Compound  Space group  Case  Functional  Remark  Result  measured
tremolite (Ca2Mg5Si8O22(OH)2)  -  -  HSE06  of the electrons alone, at long wavelengths  refractive index n 1.60; birefringence Δn 0.0296  refractive index 1.616 (tremolite, single crystal, at 589 nm, single listed index), size of the birefringence 0.026 (tremolite, at 589 nm)
rock salt SrSe  -  -  LAK  -  formation energy from the elements -2.30 eV atom⁻¹  formation enthalpy -385.8 kJ/mol (298 K)
BaCuSeF  P4/nmm  at the r2SCAN geometry  LC-ωPBE  -  theoretical bandgap energy 7.17 eV  band gap 3.0 eV (P4/nmm, 298 K, bulk, undoped)
La4Ni3O10  Cmce  -  revPBE  -  formation energy from the elements -2.19 eV atom⁻¹  -
alpha-VIr  Cmmm  -  SCAN  -  net magnetic moment μ 0.00 μB/atom  -
half-Heusler LaPdBi  -  -  PBE0  -  theoretical lowest direct bandgap 1.45 eV  -
KH3Se2O6  Pbcn  -  HSEsol  -  theoretical bandgap energy 6.33 eV  optical gap 4.9 eV (single crystal, 298 K, approximate value, optical absorption edge)
BiSeI  Pnma  -  vdW-DF2  -  cell volume per atom 38.8 Å³/atom  volume 32.34 Å³/atom (293 K, diffraction)